Calculated properties

GGA-PBEsol predicts that TbCuAs2 in P4/nmm (-0.75% biaxial strain in the (001) plane) has an average volume per atom of 17.8 Å^3/atom. When unstrained TbCuAs2 (P4/nmm) is measured, the volume is 18.83 Å³/atom (293 K, diffraction).

LDA predicts that PtNi$_2$Ge$_4$ in R-3m, no. 166 (biaxial ε$_∥$ = -2.4%, (0001) plane) has an average volume per atom of 14.3 Å^3/atom.

GGA-PBEsol predicts that Ti$_2$W$_2$C$_3$ in R-3m, no. 166 has an average volume per atom of 11.3 Å^3/atom.

r²SCAN+rVV10 predicts that C$_3$H$_5$ClN$_2$O in P2$_1$/c, no. 14 has an average volume per atom of 10.1 Å^3/atom. As measured, it has a volume of 10.48 Å³/atom (173 K, diffraction).

PET-OMAD-S (machine-learned potential) predicts that Zr3GeO8 in I-42m (+1.6% uniaxial strain along [001]) has an average volume per atom of 11.0 Å^3/atom. As measured, unstrained Zr3GeO8 (I-42m) has a volume of 10.91 Å³/atom (diffraction).

MACE-MPA-0 (machine-learned potential) predicts that Co$_3$Pd$_2$Ge$_3$ in P3m1, no. 156 has an average volume per atom of 13.7 Å^3/atom.

PET-OMat-S (machine-learned potential) gives Zr$_4$C in Pm-3m, no. 221 an average volume per atom of 19.7 Å^3/atom.

GGA-PBEsol predicts that Al$_4$NAs$_3$ in Pmm2, no. 25 has an average volume per atom of 19.0 Å^3/atom.

GGA-PBEsol predicts that MnBi$_2$O$_6$ in P-31m, no. 162 has an average volume per atom of 12.4 Å^3/atom.

r²SCAN+SOC gives Zr$_4$Ti$_4$CuAg$_3$ in I4mm, no. 107 an average volume per atom of 18.7 Å^3/atom.

HSE predicts that Pt$_2$Au$_3$ in I4/mmm, no. 139 has an average volume per atom of 16.5 Å^3/atom.

r²SCAN+D3(BJ) gives Sb$_6$S$_2$Se$_2$Te$_5$ in C2/m, no. 12 an average volume per atom of 30.0 Å^3/atom.

MACE-MPA-0 (machine-learned potential) gives weberite-type Ag$_2$Te$_2$O$_7$ an average volume per atom of 13.5 Å^3/atom.

r²SCAN+rVV10 predicts that Zr$_3$TaSe$_8$ in R-3m, no. 166 has an average volume per atom of 25.2 Å^3/atom.

PET-OMat-S (machine-learned potential) predicts that La$_4$OsRhFe$_2$Si$_8$ in Cm, no. 8 (biaxial ε$_∥$ = +1%, (001) plane) has an average volume per atom of 18.9 Å^3/atom.

GGA-PBEsol gives ZrCoGe in Pnma, no. 62 (uniaxially strained by +1% along [010]) an average volume per atom of 15.1 Å^3/atom.

GGA-PBEsol gives HfV$_2$WO$_{10}$ in P4, no. 75 (P = 10 GPa) an average volume per atom of 11.4 Å^3/atom.

r²SCAN gives Ba$_2$ZrTaO$_6$ in Fm-3m, no. 225 an average volume per atom of 14.3 Å^3/atom.

GGA-PBEsol predicts that Ti$_3$NbAlCo in Amm2, no. 38 has an average volume per atom of 15.1 Å^3/atom.

r²SCAN predicts that CoIn3 in P42/mnm (+0.8% biaxial strain in the (100) plane) has an average volume per atom of 20.7 Å^3/atom. Experiment gives unstrained CoIn3 (P42/mnm) a volume of 20.70 Å³/atom (diffraction).

HSE predicts that CsRb2TcO4 in I-4 has an average volume per atom of 23.0 Å^3/atom.

HSE gives Na$_2$NiPbO$_4$ in P2/m, no. 10 an average volume per atom of 11.9 Å^3/atom.

GGA-PBEsol gives TiIr2Ga in Fm-3m an average volume per atom of 14.2 Å^3/atom.

r²SCAN predicts that Na3ScCl6 in R3 has an average volume per atom of 24.6 Å^3/atom.

EAM (force field) predicts that Co2Ag3Al2 in C2/m (-1.6% biaxial strain in the (001) plane) has an average volume per atom of 15.1 Å^3/atom.

r²SCAN+D3(BJ) gives Hf$_2$ZrTiSe$_8$ in P2, no. 3 (biaxial ε$_∥$ = -1.6%, (100) plane) an average volume per atom of 23.8 Å^3/atom.

HSE predicts that SrPdSn$_2$ in Cmcm, no. 63 has an average volume per atom of 26.1 Å^3/atom.

PET-MAD-S 1.6 (machine-learned potential) gives Cu2CdSnS2Se2 in Pc an average volume per atom of 22.8 Å^3/atom.

r²SCAN+rVV10 gives Ag$_2$Mo$_2$O$_7$ in P-1, no. 2 (biaxial ε$_∥$ = -2%, (100) plane) an average volume per atom of 12.9 Å^3/atom. As measured, unstrained Ag2Mo2O7 (P-1) has a volume of 13.36 Å³/atom (diffraction).

HSE gives LiScTi$_2$O$_6$ in R3, no. 146 an average volume per atom of 10.4 Å^3/atom.

GGA-PBEsol predicts that InGa$_3$BAs$_5$ in R3m, no. 160 has an average volume per atom of 21.9 Å^3/atom.

r²SCAN predicts that Sr$_4$Hf$_3$O$_{10}$ in I4/mmm, no. 139 (biaxial ε$_∥$ = +0.5%, (110) plane) has an average volume per atom of 14.5 Å^3/atom.